First-principles data

compound & space group & system & method & atomic volume [Å³/atom] & lab value \\
\hline
α-quartz SiO2 & P3221 & +0.75% biaxial strain in the (11-20) plane & PET-MAD-S 1.6 (machine-learned potential) & 13 & unstrained SiO2 (P3221): volume 12.56 Å³/atom (diffraction) \\
hcp Co & P63/mmc & +1.6% biaxial strain in the (0001) plane & MEAM (force field) & 11 & unstrained Co (P63/mmc): volume 11.07 Å³/atom (diffraction) \\
epsilon-tantalum mononitride & P$\bar{6}$2m & +1% biaxial strain in the (0001) plane & PET-OMAD-S (machine-learned potential) & 11 & unstrained TaN (P-62m): volume 11.34 Å³/atom (diffraction) \\
V3B4 & Immm & +1.6% biaxial strain in the (001) plane & optB88-vdW & 9 & unstrained V3B4 (Immm): volume 8.62 Å³/atom (295 K, diffraction) \\
IrAu & Pm$\bar{3}$m & - & r²SCAN & 16 & - \\
SnSrHf$_{2}$O$_{6}$ & Amm2 & - & r²SCAN & 14 & - \\
Mg2SeS & P63mc & - & SevenNet-0 (machine-learned potential) & 25 & - \\
ScIn3O6 & R3 & -1% uniaxial strain along [11-20] & MACE-MPA-0 (machine-learned potential) & 13 & - \\
MoVW$_{2}$Se$_{8}$ & P2/m & - & rev-vdW-DF2 & 20 & - \\
YCr$_{6}$Ga$_{4}$Al$_{2}$ & Immm & - & PBE & 15 & - \\
zinc blende SnGe & - & at 4 GPa & GFN1-xTB (tight binding) & 27 & - \\
hexagonal close-packed thulium & - & +1.5% biaxial strain in the (0001) plane & LDA & 29 & unstrained Tm (P63/mmc): volume 30.10 Å³/atom (diffraction) \\
Fe$_{2}$Pt$_{3}$Ni$_{3}$ & Cmmm & +3% uniaxial strain along [010] & MACE-MPA-0 (machine-learned potential) & 13 & - \\
BAl$_{5}$P$_{6}$ & Cm & - & PET-OMAD-S (machine-learned potential) & 19 & - \\
PdNi$_{3}$Ge$_{2}$Si$_{2}$ & Pm & - & PBEsol & 13 & - \\
HfZr3O8 & Cmmm & - & optB86b-vdW & 11 & - \\
In$_{2}$Al$_{3}$NP$_{4}$ & R3m & - & r²SCAN & 20 & - \\
TaW$_{2}$MoSe$_{8}$ & P3m1 & - & PBE+D3(BJ) & 20 & - \\
K3NaS2O8 & P-3m1 & +1.2% biaxial strain in the (10-10) plane & optB88-vdW & 15 & unstrained K3NaS2O8 (P-3m1): volume 14.59 Å³/atom (diffraction) \\
Rb$_{3}$CrF$_{6}$ & I4/mmm & - & PBE+U & 20 & - \\
LiCaTiH$_{6}$ & F$\bar{4}$3m & - & PET-OMat-S (machine-learned potential) & 12 & - \\
PbZnTe2 & P3m1 & - & rev-vdW-DF2 & 32 & - \\
bismuth orthoniobate & Cmmm & at 4 GPa & PBEsol & 14 & BiNbO4 (P-1) at ambient pressure: volume 13.55 Å³/atom (diffraction) \\
MgHgSe$_{10}$ & C2/m & - & PBEsol & 24 & - \\